DFT results

Na3H6TaO7 (R3), +2.4% biaxial strain in the (0001) plane, other dimensions held
functional: DFT-PBE
E_strain: 2.193 meV per atom
average in-plane normal stress (+ tensile, − compressive): 1.631 GPa

diindium monoxide (Pn3̄m, no. 224), pressurized to 2 GPa
functional: revTPSS
computed energy band gap: 0.00 eV

gallium mononitride (P6₃/mmc, no. 194)
functional: GW (G₀W₀@PBE)
computed lowest direct bandgap: 2.680 eV
expt.: GaN (P63mc): band gap = 3.4 eV (bulk)

face-centered cubic platinum
functional: DFT (r2SCAN)
mean atomic volume: 15.3 Å³ per atom
expt.: volume = 15.09 Å³/atom (diffraction)

Y₂Sc₃N₅ (I4/mmm, no. 139)
functional: PET-OMat-S (machine-learned potential)
formation enthalpy: -1.84 eV per atom

Sn₂Si₇C (P1, no. 1)
functional: SevenNet-l3i5 (machine-learned potential)
remark: doubtful: it relaxed to a cell whose proportions differ from the given one's by over 8%
mean atomic volume: 20.3 Å³ per atom

hafnium(IV) oxide (Pca2₁, no. 29), [100]–[010] shear strain: +3%
functional: DFT-PBE
electron band mass: 1.89 m0

tetragonal LaVO4 (I41/amd), +3% biaxial strain in the (100) plane
functional: TPSS
computed energy band gap: 3.12 eV
expt.: unstrained LaVO4 (monoclinic monazite, P21/c): band gap = 3.5 eV (powder)

AuAgIn (R3m, no. 160)
functional: PET-OMAD-S (machine-learned potential)
formation enthalpy: -0.01 eV per atom

Ba₂SrHf₃O₉ (P4/mmm, no. 123)
functional: DFT-PBE
GH: 97.36 GPa
VRH Young's modulus: 241.8 GPa
Voigt-Reuss-Hill Poisson ratio ν_VRH: 0.242
polycrystalline longitudinal elastic wave velocity vl: 6.035 km/s
transverse elastic wave velocity in the polycrystal: 3.521 km/s

Sc₂YAl₃O₉ (Cmmm, no. 65)
functional: DFT-PBE
electron band mass: 0.74 m0

In3GaSbAs3 (Pmm2)
functional: DFT (r2SCAN)
wavenumber of the lowest-lying optical phonon at the Brillouin zone centre (negative if imaginary): 44.43 cm-1